First-principles data

compound; space group; system; functional; V/N [Å³/atom]; measured
SrZnSO5; C2/c; -; DFT (PBEsol); 10.9; -
ZnO (zinc monoxide); -; ε_biax = +1.2% in the (10-10) plane; DFT-LDA; 11.6; unstrained ZnO (P63mc): volume 11.90 Å³/atom (293 K, diffraction)
ZnBe2Hg2MgS6; No. 8; -; SevenNet-0 (machine-learned potential); 20.5; -
Zn3Hg2S2Te3; No. 160; -; DFT (PBEsol); 26.8; -
γ-dinickel orthosilicate; -; ε_biax = +0.8% in the (110) plane; r²SCAN+rVV10; 9.3; unstrained Ni2SiO4 (Fd-3m): volume 9.30 Å³/atom (296 K, diffraction)
GaTiSi; No. 63; -; optPBE-vdW; 15.5; -
SrCs2H4; No. 139; -; TPSS; 26.2; -
PtGe (platinum monogermanide); No. 129; -; r²SCAN+rVV10; 15.9; PtGe (Pnma): volume 16.08 Å³/atom (diffraction)
TiAl3Co4; Im-3m; -; PET-OMat-S (machine-learned potential); 12.0; -
ZnHgSSe; No. 156; ε_biax = +1% in the (0001) plane; PET-MAD-S 1.6+D3(BJ) (machine-learned potential); 24.2; -
BeZn4Se2Te3; Cm; -; DFT (PBEsol); 24.4; -
CoRuMo6; No. 200; -; PET-OMat-S (machine-learned potential); 15.0; -
CaSr3K2Rb2As4; No. 42; -; DFT (r2SCAN); 37.9; -
Hf3MgN4; No. 221; -; WC; 11.2; -
ordered ZnSe0.8Te0.2; No. 119; -; Stillinger-Weber (force field); 24.0; -
Mg3Zn3Se5Te; No. 156; -; DFT (PBEsol); 25.2; -